Simulation summary

DFT (r2SCAN) gives the (100) surface of Sr3Mg2CdZn3Sb6 (P2/m) a γ_surf of 0.41 J/m2.
DFT (r2SCAN) predicts that GaP (P4_2/mnm, No. 136) has an atomic volume of 21.4 Å³/atom. Experimentally, GaP (F-43m) has a volume of 20.24 Å³/atom (diffraction).
DFT (r2SCAN) gives InS (Pbca, No. 61) (temperature: 300) a κ_L along c at room temperature (r2SCAN-BTE) of 7.09 W/m-K.
DD-r²SCANH predicts that Be2SiO4 (I-42d, No. 122) has an excess of the smallest direct bandgap over the fundamental bandgap at the DD-r2SCANH level of 0.06 eV.
DFT (r2SCAN) gives LaGaGeO5 (P-1) a B_0 of 139 GPa.
DFT (r2SCAN) predicts that Na2CaAu2 (P42/mnm) has an atomic volume of 24.6 Å³/atom.
DFT (r2SCAN) gives In4Se3 (Pnnm, No. 58) a shear modulus of 16 GPa and a Young's modulus of elasticity of 41 GPa. In the lab, it shows a Young's modulus of 47 GPa (ultrasonic pulse-echo).
r²SCAN+rVV10 predicts that B2 HfCo (Pm-3m, No. 221) has a net magnetic moment μ of 0.48 μB per atom.
r²SCAN+U gives La2Cu2O5 (Pbam) a shear modulus of 54 GPa and a Young's modulus of elasticity of 140 GPa.
Boltzmann equation in PET-OMat, on a structure that the potential relaxed and DFT didn't predicts that Bi3Ni2TaO9 (P3c1) (temperature: 300) has a mean frequency-normalised phonon linewidth at room temperature from MLIP-based Boltzmann transport of 5.58 %, an off-diagonal fraction κ_OD/κ_L at room temperature (phonon Boltzmann transport, MLFF) of 29.07 %, a fractional four-phonon scattering rate Γ_4/Γ_tot of heat-carrying phonons at room temperature from the Boltzmann transport equation (BTE) using an ML interatomic potential of 12.2 % and a mean free path above which phonons carry half of the heat at room temperature (Boltzmann transport, machine-learned potential) of 21.2 nm.
DFT (r2SCAN) predicts that LiCa2In (Fm-3m, No. 225) has a net magnetic moment μ of 0.00 μB per atom.
DFT-PBEsol gives Ba5Pd4S (P42/mmc) an atomic volume of 30.0 Å³/atom.
DFT (r2SCAN) gives GdAgTi2O6 (Pmc21) a calculated density of 6.67 g/cm3, an E_compound − E_competing phases of 1 meV per atom and an E_coh of 6.33 eV atom⁻¹.
DFT (r2SCAN) predicts that Na7BiMg2HgTeO12 (C2, No. 5) has a calculated density of 5.41 g/cm3, an E_compound − E_competing phases of 45 meV per atom and an E_coh of 3.80 eV atom⁻¹.
Boltzmann equation in r²SCAN+rVV10 predicts that Cs2Sb3 (Fmmm, No. 69) (temperature: 300) has an average relative linewidth ⟨Γ/ω⟩ at room temperature from the r2SCAN phonon Boltzmann equation of 9.00 %.
DFT (r2SCAN) gives Ta3C2S (R3m, No. 160) a B_0 of 267 GPa.
DFT (r2SCAN) predicts that the Y3Ta3NiOsIr4Sb6 (130) surface (Pmm2, No. 25) (non-spin-polarized) has a γ_surf of 1.74 J/m2.
r²SCAN, Reuss's bound at 300 K predicts that ScAl3Se6 (P-31c) has a r2SCAN Reuss-averaged bulk modulus at room temperature of 12.6 GPa.
DFT (r2SCAN) predicts that TaNbO3F3 (Cc, No. 9) has an atomic volume of 15.6 Å³/atom.
hybrid DFT (HSE06) gives orthorhombic MgGeN2 a calculated electronic band gap of 4.18 eV. As measured, MgGeN2 (Pna21) has a band gap of 4.28 eV (film, optical transmittance).
DFT (r2SCAN) predicts that Al4Zr3O12 (P4/nbm, No. 125) (temperature: 300) has a κ_L along c at room temperature (r2SCAN-BTE) of 7.23 W/m-K.
HSE06+D3 gives HgB2Se2 (R-3m, No. 166) a calculated E_g^dir of 0.97 eV, a calculated density of 7.03 g/cm3 and an E_compound − E_competing phases of 77 meV per atom.
optB86b-vdW gives Ge3Se4 (R-3m, No. 166) a calculated density of 5.68 g/cm3, an E_compound − E_competing phases of 14 meV per atom and a Fermi-level density of states of 0.49 per eV per atom.
r²SCAN+rVV10 predicts that the Ba6Y2CoTa3O18 (10-17) surface (R-3, No. 148) (non-spin-polarized) has a γ_surf of 1.34 J/m2.